## FeTaSe4, sheet
GGA-PBE results
remark: without LO-TO splitting
ω_max(Γ): 307 1/cm

## trigonal Te (space group P3121), +1.5% shear deformation between [1-100] and [0001]
PET-OMAD-S+D3(BJ) (machine-learned potential) results
remark: doubtful: it relaxed to a cell whose proportions differ from the given one's by over 8%; without LO-TO splitting
ω_max(Γ): 108 1/cm
experiment: unstrained Te (hexagonal (trigonal) tellurium, P3121): highest zone-centre phonon 141.1 cm⁻¹ (Raman)

## GaBP2 (space group R3m)
PW91 results
remark: without LO-TO splitting
ω_max(Γ): 745 1/cm

## rhombohedral InGaSeTe (space group R3m), -2% biaxial strain parallel to (0001)
DFT-LDA results
remark: without LO-TO splitting
ω_max(Γ): 262 1/cm

## rutile SnO2 (space group P42/mnm), +2% biaxial strain in the (001) plane, other dimensions held
rigid-ion Morse (force field) results
remark: without LO-TO splitting
ω_max(Γ): 801 1/cm
experiment: unstrained SnO2 (rutile, P42/mnm): highest zone-centre phonon 776 cm⁻¹ (B2g Raman)

## rhombohedral Bi2RuFeO6 (space group R3)
PET-OMat-S (machine-learned potential) results
remark: without LO-TO splitting
ω_max(Γ): 609 1/cm

## Li3BaGaTe4 (space group P-43m), on the lattice of Li3SrGaTe4
PET-OMAD-S (machine-learned potential) results
remark: without LO-TO splitting
ω_max(Γ): 368 1/cm

## tetragonal MoWS6 (space group P4mm)
PET-MAD-S 1.6 (machine-learned potential) results
remark: doubtful: it relaxed to a cell whose proportions differ from the given one's by over 8%; without LO-TO splitting
ω_max(Γ): 531 1/cm